Calculated properties

Experimentally, Te (P3121) has a volume of 34.00 Å³/atom (diffraction). With LDA, we obtain for trigonal tellurium a volume of 32.1 Å³ per atom.
With PBEsol, we obtain for CsSc2P2 [I4/mmm, #139] a density of states within about 0.2 eV of the Fermi level of 0.647 states/eV per atom.
Calculations on C40 TaSi2 [P6422] with PW91 (remark: doubtful) yield a density of states within about 0.2 eV of the Fermi level of 0.363 states/eV per atom.
Calculations on ordered Sn0.75Si0.25 [P3m1, #156] with PBE yield a volume of 32.1 Å³ per atom.